## SrZn2GeSi(100) surface [I4mm], 6.5 Å thick layer
r²SCAN+SOC results
vacuum work function: 3.8 eV

## Sb2Te2Se [Cm]
BEEF-vdW results
cell volume per atom: 34 Å³/atom
experiment: Sb2Te2Se (R-3m): volume = 30.32 Å³/atom (302 K, diffraction)